Q: What does DFT (LDA) give for ordered In₁.₅Al₀.₅O₃ in R3 (+1% (101̄0) biaxial strain)?
A: The electron effective mass m* is 0.22 m_0.

Task: estimate the DFT (PBEsol) result for ordered Ba₀.₅Sr₀.₅TiO₃ in Imm2 (+3.6% (010) biaxial strain).
Answer: directional harmonic mean hole mass ⟨1/m_h*⟩⁻¹ 1.367 m_0

Q: What does DFT (r2SCAN) give for ordered Ta₀.₅Nb₀.₅P in R3̄m?
A: The volume per atom is 16 A^3/atom.

Task: estimate the Stillinger-Weber (force field) result for Zn4S2SeTe in P3m1 (P3m1 order with 30% unlike pairs).
Answer: total energy with respect to the P3m1 configuration with 20% unlike-atom pairs 1.738 meV per atom

Q: What does vdW-DF-cx give for Lu2CH2 in I-4m2?
A: The volume per atom is 19 A^3/atom.

Task: estimate the DFT (r2SCAN) result for Pd₆GeSi₂ in P6̄2m (+3% biaxial strain in (0001), no Poisson relaxation).
Answer: avg. NN distance r_NN 2.522 Å, min. Si–1NN distance 2.446 Å and distance from silicon to the furthest atom in its first coordination sphere 2.727 Å

Task: estimate the DFT (PBE) result for BaNCOCl in P21/m (remark: without LO-TO splitting).
Answer: highest Γ-point phonon frequency 2211 cm⁻¹

Q: What does revPBE give for ordered Ca₀.₅Sr₀.₅HfO₃ in P4/mmm?
A: The electron effective mass m* is 0.50 m_0.

Task: estimate the PET-OMat-S (machine-learned potential) result for WAs2 in C2/m (+3% uniaxial strain along [100], other dimensions held).
Answer: strain energy per atom 10.89 meV per atom and longitudinal stress in uniaxial tension (+) or compression (−) 6.430 GPa

Task: estimate the DFT (PBEsol) result for BaAl₂ZrO₆ in P4/mmm.
Answer: ΔH_f -3.0 eV/atom

Q: What does GW (G0W0@PBEsol) give for ordered Mg₀.₅Zn₀.₅O in P4̄m2?
A: The calculated lowest direct band-gap energy E_dir is 3.776 eV.
Experimentally, Mg0.5Zn0.5O (alloy, P63mc) has a band gap of 4.5 eV (film).

Q: What does PBE+D3 give for LiCaGaAs₂ in P3m1 (-2.4% (0001) biaxial strain)?
A: The strain energy per atom is 9.051 meV per atom and the half-trace of the in-plane stress tensor (compression negative) is -2.997 GPa.

Q: What does DFT (PBE) give for Ba₃Ti₃O₈ in C2/m (under uniaxial strain of -2% in the [100] direction)?
A: The mean density of states in a window of roughly ±0.4 eV centred on E_F is 0.307 states/eV per atom, the spin polarization near the Fermi level is 43.10 %, the maximum local spin moment is 0.458 Bohr magnetons, the strain energy per atom is 3.578 meV per atom and the longitudinal stress in uniaxial tension (+) or compression (−) is -3.861 GPa.

Task: estimate the DFT (PBE) result for Ga3AsSb2 in P3m1 (on the lattice of Al3AsSb2).
Answer: avg. NN distance r_NN 2.591 Å and mean Ga-site bond distance (CN = 4) 2.630 Å

Task: estimate the DFT (PBE) result for PbGeSi₄N₈ in R3m.
Answer: directional harmonic mean hole mass ⟨1/m_h*⟩⁻¹ 1.003 m_0

Q: What does MACE-MPA-0 (machine-learned potential) give for ordered Cd₀.₂₅Mg₀.₇₅O in Pm?
A: The shear modulus (VRH average) is 35.37 GPa and the VRH-averaged elastic modulus E is 94.64 GPa.

Q: What does DFT (PBEsol) give for Pb₃Ge₂Te₅ in R3̄m (+1% (101̄0) biaxial strain)?
A: The calculated lowest direct band-gap energy E_dir is 0.542 eV.

Q: What does SevenNet-l3i5 (machine-learned potential) give for Sr₂PbSnO₆ in Fm3̄m?
A: The volume per atom is 15 A^3/atom.

Q: What does EAM (force field) give for ZrNi₃ in Pm3̄m?
A: The shear modulus (VRH average) is 55.51 GPa, the VRH-averaged elastic modulus E is 146.4 GPa, the elastic stiffness c11 is 177.5 GPa, the elastic stiffness c12 is 112.5 GPa, the elastic stiffness c44 is 79.45 GPa and the Poisson's ratio (Voigt–Reuss–Hill average) is 0.318.

Task: estimate the DFT (PBE) result for L10 NiFe.
Answer: magnetization M 1.6 μB/atom
Measurements on Fe0.5Ni0.5 (alloy, Fm-3m) find a saturation moment per atom of 1.65 μB (magnetisation).

Q: What does PBE0 give for Ti₄PdPt₃Sn₄ in P4̄3m?
A: The calculated lowest direct band-gap energy E_dir is 1.798 eV.

Task: estimate the DFT (PBE) result for ordered WVSe₁.₅Te₂.₅ in P3m1 (AFM stacking of FM (0001) layers).
Answer: mean density of states in a window of roughly ±0.4 eV centred on E_F 0.347 states/eV per atom and maximum local spin moment 1.153 Bohr magnetons

Q: What does PET-OMAD-S (machine-learned potential) give for ordered Sn₀.₇₅Si₀.₂₅ in P4̄m2?
A: The ΔH_f is 0.1 eV/atom.

Task: estimate the hybrid DFT (HSE06) result for YSc₄AlN₆ in Pm (sheared by +1.2% between the [001] and [010] axes).
Answer: calculated lowest direct band-gap energy E_dir 1.159 eV

Task: estimate the PET-OMat-S (machine-learned potential) result for CoNi₂Ge₆ in I4/mmm.
Answer: shear modulus (VRH average) 31.44 GPa, VRH-averaged elastic modulus E 86.69 GPa, elastic stiffness c11 158.7 GPa, elastic stiffness c12 107.3 GPa, elastic stiffness c13 92.99 GPa and elastic stiffness c33 169.6 GPa

Q: What does SCAN give for ZrN in Fm3̄m (using the NbN cell parameters)?
A: The mean density of states in a window of roughly ±0.2 eV centred on E_F is 0.288 states/eV per atom.

Task: estimate the DFT (PBE) result for ZrTa3Si4 in Pmm2.
Answer: volume per atom 17 A^3/atom

Q: What does SCAN give for ordered Mg₀.₃₇₅Cd₀.₁₂₅Zn₀.₅O in Pm?
A: The calculated lowest direct band-gap energy E_dir is 1.310 eV.

Task: estimate the DFT (PBE) result for an ultrathin sheet of WS₂.
Answer: electron affinity (EA) 3.9 eV

Task: estimate the r2SCAN+rVV10 result for CuFeHf₂O₆ in R3.
Answer: maximum local spin moment 3.891 Bohr magnetons

Q: What does DFT (PBE) give for Al3InN4 in P-43m?
A: The low-frequency dielectric constant is 10.

Q: What does DFT (PBEsol) give for ordered Sc₀.₆Al₀.₄N in I4/mmm?
A: The ΔH_f is -1.7 eV/atom.